Computed values

1. hexagonal LuNaO2 (space group P63/mmc, #194), -1% uniaxial strain along [1-100]: DFT-r2SCAN (remark: without LO-TO splitting) ω_max(Γ) 523 cm⁻¹
2. In2Se2S (space group Cm): r²SCAN+D3(BJ) (remark: without LO-TO splitting) ω_max(Γ) 304 cm⁻¹
3. SnSe (space group R-3m), on the lattice of GeSe: r²SCAN+rVV10 (remark: without LO-TO splitting) ω_max(Γ) 236 cm⁻¹
4. NiSn2 (space group Fm-3m): DFT-PBEsol (remark: without LO-TO splitting) ω_max(Γ) 167 cm⁻¹
5. AgHg2AlSe4 (space group I-42m): DFT-r2SCAN (remark: without LO-TO splitting) ω_max(Γ) 342 cm⁻¹
6. AlB2-type ScB2 (space group P6/mmm, #191): DFT (LDA) (remark: without LO-TO splitting) ω_max(Γ) 782 cm⁻¹
7. hexagonal LiBrF2 (space group P63/mmc, #194): r²SCAN+D3(BJ) (remark: without LO-TO splitting) ω_max(Γ) 532 cm⁻¹
8. Pb2CdSnTe4 (space group R3m), +1% uniaxial strain along [0001]: SevenNet-l3i5 (machine-learned potential) (remark: without LO-TO splitting) ω_max(Γ) 120 cm⁻¹
9. tetragonal Ga3NSb2 (space group I-4m2, #119): PET-OMAD-S (machine-learned potential) (remark: without LO-TO splitting) ω_max(Γ) 382 cm⁻¹
10. rhombohedral Al4BP5 (space group R3m, #160): GFN1-xTB (tight binding) (remark: without LO-TO splitting) ω_max(Γ) 641 cm⁻¹
11. rhombohedral Zn2Cd2MgO5 (space group R3m, #160): DFT-r2SCAN (remark: without LO-TO splitting) ω_max(Γ) 629 cm⁻¹
12. InGa2N2As (space group Imm2), +0.75% biaxial strain in the (001) plane: MACE-MPA-0 (machine-learned potential) (remark: doubtful: it relaxed to a cell whose proportions differ from the given one's by over 8%; without LO-TO splitting) ω_max(Γ) 442 cm⁻¹
13. SrMg2Y (space group Fm-3m): PET-OMat-S (machine-learned potential) (remark: without LO-TO splitting) ω_max(Γ) 188 cm⁻¹
14. tetragonal ZnAgAu2 (space group P4/mmm, #123): AM05 (remark: without LO-TO splitting) ω_max(Γ) 178 cm⁻¹
15. rhombohedral SnPb2Br6 (space group R-3m, #166), at 4 GPa: DFT (LDA) (remark: without LO-TO splitting) ω_max(Γ) 186 cm⁻¹
16. 3R-MoS2 (space group R3m), at 2 GPa: r²SCAN+D3(BJ) (remark: without LO-TO splitting) ω_max(Γ) 475 cm⁻¹ [expt.: MoS2 (P63/mmc) at ambient pressure: highest zone-centre phonon 470 cm⁻¹ (300 K, infrared reflectivity)]